Simulation summary

With AM05, we obtain for Hg4SeTe3 in No. 160 a V/N of 34 Å³/atom.
In the lab, BP (F-43m) shows a volume of 11.77 Å³/atom (diffraction). Calculations on wurtzite BP in P63mc with PET-MAD-S 1.6+D3(BJ) (machine-learned potential) yield a V/N of 12 Å³/atom.
With PBEsol, we obtain for the indium gallium nitride In3GaN4 in No. 6 (+3% uniaxial strain along [010]) a V/N of 15 Å³/atom.
Measurements on unstrained SnTe (Fm-3m) find a volume of 31.45 Å³/atom (diffraction). With rev-vdW-DF2, we obtain for SnTe in Cmcm (-1% uniaxial strain along [100]) a V/N of 32 Å³/atom.
With MACE-MPA-0 (machine-learned potential), we obtain for Sn4SSeTe2 in Pm (+0.8% biaxial strain in the (001) plane) (remark: doubtful: it relaxed to a cell whose proportions differ from the given one's by over 8%) a V/N of 31 Å³/atom.
Experiment gives LaAlO3 (Pm-3m) a volume of 11.08 Å³/atom (diffraction). With RPBE, we obtain for cubic LaAlO3 in Pm-3m a V/N of 11 Å³/atom.
Calculations on Ge2ZrNbO6 in Pmm2 with PET-OMat-S (machine-learned potential) yield a V/N of 14 Å³/atom.
As measured, unstrained NiSi2 (Fm-3m) has a volume of 13.17 Å³/atom (diffraction). With LDA, we obtain for fluorite-type nickel disilicide (+2.4% biaxial strain in the (001) plane) a V/N of 13 Å³/atom.
With LDA, we obtain for InGaAlN3 in P3m1 a V/N of 12 Å³/atom.
Calculations on the copper indium gallium oxide Cu2InGaO4 in No. 58 (-1% biaxial strain in the (100) plane) with BLYP yield a V/N of 13 Å³/atom.
With PBE+U, we obtain for Fe2BiAsO6 in No. 36 a V/N of 14 Å³/atom.
With PBEsol, we obtain for CoZnTe2 in P-4m2 (+1.5% biaxial strain in the (001) plane) a V/N of 26 Å³/atom.
Calculations on the calcium scandium zirconium oxide CaSc2ZrO6 in No. 121 (at 5 GPa) with rev-vdW-DF2 yield a V/N of 12 Å³/atom.
With r²SCAN+D3(BJ), we obtain for Sn2Te3S in No. 8 (-1.5% biaxial strain in the (010) plane) a V/N of 30 Å³/atom.
With PBEsol, we obtain for the cadmium zinc telluride CdZnTe2 in No. 156 a V/N of 31 Å³/atom.
With PBE, we obtain for the zirconium vanadium nitride Zr2VN3 in No. 12 a V/N of 11 Å³/atom.
Calculations on Hg3Zn3S5Se in No. 156 (+2% biaxial strain in the (0001) plane) with PBEsol yield a V/N of 23 Å³/atom.
With PBEsol, we obtain for the ruthenium cobalt iridium silicide Ru2CoIrSi8 in No. 166 a V/N of 14 Å³/atom.
Calculations on Zn4S3O in No. 156 with MACE-MPA-0 (machine-learned potential) yield a V/N of 18 Å³/atom.
Experimentally, SiO2 (P3221) has a volume of 13.03 Å³/atom (diffraction). Calculations on alpha-quartz SiO2 in P3221 with PBE+D4 yield a V/N of 12 Å³/atom.
With PET-OMat-S (machine-learned potential), we obtain for TaMo2CN2 in No. 8 (+1.6% biaxial strain in the (100) plane) a V/N of 11 Å³/atom.
With MACE-MPA-0 (machine-learned potential), we obtain for InGa2Sb2As in No. 156 (+1% biaxial strain in the (11-20) plane) a V/N of 30 Å³/atom.
With PBEsol, we obtain for LaInO2Se in No. 10 (at 10 GPa) a V/N of 18 Å³/atom.
Calculations on AuNi4In3 in P-6m2 (at 5 GPa) with SevenNet-l3i5 (machine-learned potential) yield a V/N of 16 Å³/atom.
Calculations on the barium hafnium tin telluride Ba2HfSnTe6 in No. 164 (at 3 GPa) with PET-OMAD-S (machine-learned potential) yield a V/N of 31 Å³/atom.
With SevenNet-0 (machine-learned potential), we obtain for Ag6GaBi in Pmm2 (-2.25% biaxial strain in the (001) plane) a V/N of 20 Å³/atom.
With PBEsol, we obtain for the hafnium ruthenium nitride HfRu2N3 in No. 164 a V/N of 10 Å³/atom.
With PBEsol, we obtain for the tin germanide Sn5Ge7 in No. 5 (-1.5% biaxial strain in the (010) plane) a V/N of 24 Å³/atom.
Calculations on NbWO4 in P21/c (at 2 GPa) with MACE-MPA-0 (machine-learned potential) yield a V/N of 11 Å³/atom.
Calculations on the lead titanium tin oxide Pb2TiSnO6 in No. 160 with MACE-MPA-0 (machine-learned potential) yield a V/N of 14 Å³/atom.
Calculations on Co2PtPd in Cmmm (-1% uniaxial strain along [001]) with PET-OMat-S (machine-learned potential) yield a V/N of 13 Å³/atom.
Calculations on the lead zinc sulfide PbZnS2 in No. 156 with PET-OMat-S (machine-learned potential) yield a V/N of 27 Å³/atom.